{"compound": "Sr2CdO3 (strontium cadmium oxide)", "space_group": "Imm2", "method": "hybrid DFT (HSE06)", "theoretical smallest direct gap [eV]": 3.273}
{"compound": "Tl2ZrF6 (thallium zirconium fluoride)", "space_group": "P-3m1", "system": "biaxial ε_∥ = +1%, (0001) plane", "method": "hybrid DFT (HSE06)", "theoretical smallest direct gap [eV]": 6.316}
{"compound": "half-Heusler SnAuSc", "space_group": "F-43m", "system": "under 2 GPa pressure", "method": "hybrid DFT (HSE06)", "theoretical smallest direct gap [eV]": 1.786}
{"compound": "Ga2In5P5As2", "space_group": "R3m", "system": "under 3 GPa pressure", "method": "r2SCAN-L", "theoretical smallest direct gap [eV]": 0.522}
{"compound": "CsRbS (cesium rubidium sulfide)", "space_group": "P63/mmc", "method": "hybrid DFT (HSE06)", "theoretical smallest direct gap [eV]": 3.487}
{"compound": "C4O6", "space_group": "P21/c", "system": "under 4 GPa pressure", "method": "SOGGA", "theoretical smallest direct gap [eV]": 3.756}
{"compound": "LiSr2AgAs2 (lithium strontium silver arsenide)", "space_group": "P-6m2", "system": "lattice fixed to that of LiSr2AgP2", "method": "hybrid DFT (HSE06)", "theoretical smallest direct gap [eV]": 1.232}
{"compound": "half-Heusler CoVGe", "method": "PBE0-1/3", "theoretical smallest direct gap [eV]": 3.221}
{"compound": "Mg2GeO4", "space_group": "Imma", "system": "at 12 GPa", "method": "DFT (PBEsol)", "theoretical smallest direct gap [eV]": 3.309, "measured": "Mg2GeO4 (spinel, Fd-3m): optical gap 5.1 eV (film, spectroscopic ellipsometry)"}
{"compound": "ordered Mg0.25Cd0.75Te", "space_group": "Pmm2", "system": "shear strain of +3.6% between the [001] and [010] directions", "method": "HISS", "theoretical smallest direct gap [eV]": 2.201, "strain energy per atom [meV atom⁻¹]": 2.966, "τ [GPa]": 0.766}
{"compound": "BeBaSbH", "space_group": "P3m1", "system": "lattice fixed to that of SrBeSbH", "method": "TASK", "theoretical smallest direct gap [eV]": 2.902}
{"compound": "ordered Zn0.5Cd0.5Se0.25S0.75", "space_group": "P1", "method": "hybrid DFT (HSE06)", "theoretical smallest direct gap [eV]": 2.188}
{"compound": "Sr2Ca2SbBiO", "space_group": "I4mm", "system": "+1% uniaxial strain along [001]", "method": "hybrid DFT (HSE06)", "theoretical smallest direct gap [eV]": 1.535}
{"compound": "Ti4Pt3NiGe4 (titanium platinum nickel germanide)", "space_group": "R3m", "method": "hybrid DFT (HSE06)", "theoretical smallest direct gap [eV]": 1.687}
{"compound": "AcLaLi4K2As4", "space_group": "C2/m", "system": "biaxial ε_∥ = -0.5%, (001) plane", "method": "DFT (PBEsol)", "theoretical smallest direct gap [eV]": 0.965}
{"compound": "AuK3C4N4", "space_group": "R3c", "method": "hybrid DFT (HSE06)", "theoretical smallest direct gap [eV]": 5.745}
{"compound": "rhombohedral barium titanate", "space_group": "R3m", "system": "biaxial ε_∥ = +0.8%, (0001) plane", "method": "r2SCANh", "theoretical smallest direct gap [eV]": 4.180, "measured": "unstrained BaTiO3 (tetragonal, P4mm): smallest direct gap 3.13 eV (single crystal, 298 K, from k^2 extrapolation, optical absorption edge)"}
{"compound": "Sn2Ge2STe2Se", "space_group": "Pm", "method": "rev-vdW-DF2", "theoretical smallest direct gap [eV]": 0.645}
{"compound": "LiCd2GaTe4 (lithium cadmium gallium telluride)", "space_group": "I-42m", "method": "hybrid DFT (HSE06)", "theoretical smallest direct gap [eV]": 2.075}
{"compound": "CaTl2SiSe4", "space_group": "I-42m", "method": "DFT (r2SCAN)", "theoretical smallest direct gap [eV]": 1.280}
{"compound": "ordered SnPbSTe0.5Se0.5", "space_group": "Pm", "system": "under uniaxial strain of -1.2% in the [100] direction", "method": "hybrid DFT (HSE06)", "theoretical smallest direct gap [eV]": 1.212}
{"compound": "cubic potassium tantalate", "method": "LDA (VWN)", "theoretical smallest direct gap [eV]": 2.684, "measured": "smallest direct gap 4.15 eV (295 K, spectroscopic ellipsometry)"}
{"compound": "In5Al2As4P3", "space_group": "R3m", "method": "hybrid DFT (HSE06)", "theoretical smallest direct gap [eV]": 1.067}
{"compound": "HRhS2", "space_group": "Pmn21", "method": "DFT-LDA", "theoretical smallest direct gap [eV]": 0.387}